Simulation summary

Within PBEsol, Co2 Ga1 Ge1 (Fm-3m, No. 225) (+4.5% biaxial strain in the (001) plane) (remark: without LO-TO splitting) is found to have a highest-frequency Γ mode without LO–TO splitting of 224 1/cm.
Within PBEsol, clausthalite (PbSe) (-3.6% uniaxial strain along [111]) (remark: without LO-TO splitting) is found to have a highest-frequency Γ mode without LO–TO splitting of 66 1/cm. Measurements on unstrained PbSe (NaCl type, Fm-3m) find a zone-centre TO phonon of 44 cm⁻¹ (77 K).
Within r2SCAN, Ge2 Sn3 (Imm2, No. 44) (at 1 GPa) (remark: without LO-TO splitting) is found to have a highest-frequency Γ mode without LO–TO splitting of 239 1/cm.
Bi1 La1 O6 Ra2 (C2/m, No. 12) was studied in r2SCAN (remark: without LO-TO splitting), where its highest-frequency Γ mode without LO–TO splitting equals 650 1/cm.
Within PET-OMat-S (machine-learned potential), Se2 Te1 Zn3 (P3m1, No. 156) (remark: without LO-TO splitting) is found to have a highest-frequency Γ mode without LO–TO splitting of 215 1/cm.
Within PBEsol, C5 Mo2 Si3 (R3m, No. 160) (remark: without LO-TO splitting) is found to have a highest-frequency Γ mode without LO–TO splitting of 828 1/cm.
Within PBEsol, B2NP (P-4m2) (-2% biaxial strain in the (001) plane) (remark: without LO-TO splitting) is found to have a highest-frequency Γ mode without LO–TO splitting of 932 1/cm.
Fe2 O6 Sb1 Sc1 (R3, No. 146) (on the lattice of ScSbNi2O6) was studied in r2SCAN (remark: without LO-TO splitting), where its highest-frequency Γ mode without LO–TO splitting equals 689 1/cm.
Within HISS, Cu3Au-type Pt3Cd (on the lattice of Pt3Ag) (remark: doubtful: differences from other cells or methods may come from unequal k-meshes, smearings or other settings; without LO-TO splitting) is found to have a highest-frequency Γ mode without LO–TO splitting of 209 1/cm.
Within PET-OMat-S (machine-learned potential), Ir4 La1 Sr1 (F-43m, No. 216) (remark: without LO-TO splitting) is found to have a highest-frequency Γ mode without LO–TO splitting of 180 1/cm.
Within r2SCAN, open-framework Si (Si24) (Cmcm, No. 63) (+1.6% uniaxial strain along [010]) (remark: without LO-TO splitting) is found to have a highest-frequency Γ mode without LO–TO splitting of 524 1/cm. As measured, unstrained Si (diamond cubic, Fd-3m) has a highest zone-centre phonon of 520 cm⁻¹ (single crystal, micro-Raman).
Cd2 K1 Mg2 P3 (R-3m, No. 166) was studied in PBEsol (remark: without LO-TO splitting), where its highest-frequency Γ mode without LO–TO splitting equals 377 1/cm.